According to DFT (r2SCAN), BaRuO4 (Pna21) has a bulk modulus of 51 GPa. According to r²SCAN+rVV10, Ti2GeSe (Pmma) has a bulk modulus of 111 GPa. At the r²SCAN+rVV10 level, cubic W₂ZrO₈ (P2₁3, no. 198) shows a bulk modulus of 101 GPa. Measurements on it find a bulk modulus of 74.5 GPa (alpha, cubic, 300 K, resonant ultrasound). At the DFT (r2SCAN) level, Ta2Ni4Ir3Al6 (R3m) shows a bulk modulus of 199 GPa. At the DFT (r2SCAN) level, Cu₂PtCo₃ (P3̄m1, no. 164) shows a bulk modulus of 199 GPa. According to r²SCAN+rVV10, AlLi₅Cs₆As₂Te₂Se₂ (Pccm, no. 49) has a bulk modulus of 21 GPa. At the DFT (r2SCAN) level, Ir₂CsO₄ (P2₁/m, no. 11) shows a bulk modulus of 83 GPa. At the DFT (r2SCAN) level, Al₂₄ZrGe₄TcO₄₈ (P2, no. 3) shows a bulk modulus of 187 GPa. At the DFT (r2SCAN) level, ZrHf₃Si₂ (Cmmm, no. 65) shows a bulk modulus of 143 GPa. According to DFT (r2SCAN), RuPtO₄ (Cmmm, no. 65) has a bulk modulus of 261 GPa. At the DFT (r2SCAN) level, Sn₅Ni₂ (I4/mmm, no. 139) shows a bulk modulus of 82 GPa. According to DFT (r2SCAN), InPt₄ (P4/mmm, no. 123) has a bulk modulus of 228 GPa. According to DFT (r2SCAN), CsSc8Te10 (Pmm2) has a bulk modulus of 33 GPa. At the DFT (r2SCAN) level, Ni4Zn3Si2 (P4/mmm) shows a bulk modulus of 162 GPa. According to DFT (r2SCAN), RbV4O10 (P21/m) has a bulk modulus of 30 GPa. According to r²SCAN+rVV10, Cd₄SiTe₆ (Cc, no. 9) has a bulk modulus of 31 GPa. According to r²SCAN+D3, ZrCl₃ (P6₃/mcm, no. 193) has a bulk modulus of 17 GPa. According to DFT (r2SCAN), PtPr₂S₅ (Pbam, no. 55) has a bulk modulus of 86 GPa. At the DFT (r2SCAN) level, Bi₃Ca₂Sr₂K₃F₂₀ (Amm2, no. 38) shows a bulk modulus of 72 GPa. At the DFT (r2SCAN) level, Pr2CuO4 (Cmce) shows a bulk modulus of 143 GPa. When Pr2CuO4 (I4/mmm) is measured, the bulk modulus is 165 GPa (powder, 30 K, X-ray diffraction under pressure). According to DFT (r2SCAN), Mg6Pd5HfBr36 (C2) has a bulk modulus of 12 GPa. According to DFT (PBEsol), Ga₁₅CdCu₁₆Se₁₆S₁₅At (P1, no. 1) has a bulk modulus of 75 GPa. At the DFT (r2SCAN) level, PdSe (P4₂/mbc, no. 135) shows a bulk modulus of 104 GPa. At the DFT (r2SCAN) level, SiB₁₂C₂ (Cm, no. 8) shows a bulk modulus of 222 GPa. At the DFT (r2SCAN) level, 1T-NiTe₂ shows a bulk modulus of 44 GPa. Experiment gives it a bulk modulus of 53.3 GPa (synchrotron powder XRD at room temperature). According to r²SCAN+rVV10, Ca₄Ag₄Bi₄Ge₄O₃H₃Se₁₄Cl (P1̄, no. 2) has a bulk modulus of 43 GPa. At the DFT (r2SCAN) level, LuRbCs₂H₆ (I4/m, no. 87) shows a bulk modulus of 16 GPa. According to DFT (r2SCAN), Pb₃Zr₆C₄ (R3m, no. 160) has a bulk modulus of 109 GPa. At the DFT (r2SCAN) level, Ni₃Sb₅ (Cmc2₁, no. 36) shows a bulk modulus of 100 GPa. At the DFT (r2SCAN) level, Zn3WN4 (Pmn21) shows a bulk modulus of 162 GPa. At the DFT (r2SCAN) level, V₈Ta₆Ge₃C₁₀As₃ (Pm, no. 6) shows a bulk modulus of 222 GPa. At the r²SCAN+rVV10 level, SrBa₂Na₆Te₆ (P3̄m1, no. 164) shows a bulk modulus of 27 GPa.